How well do first-principles methods describe Ba2S3 (I41md)?

Lattice constant a: measured: 6.112 Å (experimental cell quoted from ICSD 70058) | calculated: DFT-r2SCAN 6.012 Å; DFT-PBEsol 5.884 Å; DFT-PBE 6.098 Å
Lattice constant c: measured: 15.95 Å (single crystal, X-ray diffraction) | calculated: DFT-PBE 16.14 Å; DFT-PBEsol 15.91 Å; DFT-r2SCAN 16.11 Å
Density: measured: 4.13 g/cm³ (single crystal, X-ray density, X-ray diffraction) | calculated: HSEsol 4.43 g/cm³; DFT-PBEsol 4.47 g/cm³; r2SCAN+U+rVV10 4.33 g/cm³; DFT-HSE06 4.23 g/cm³; DFT-r2SCAN 4.22 g/cm³; r2SCAN+rVV10 4.33 g/cm³; vdW-DF-cx 4.45 g/cm³; DFT-PBE 4.104 g/cm³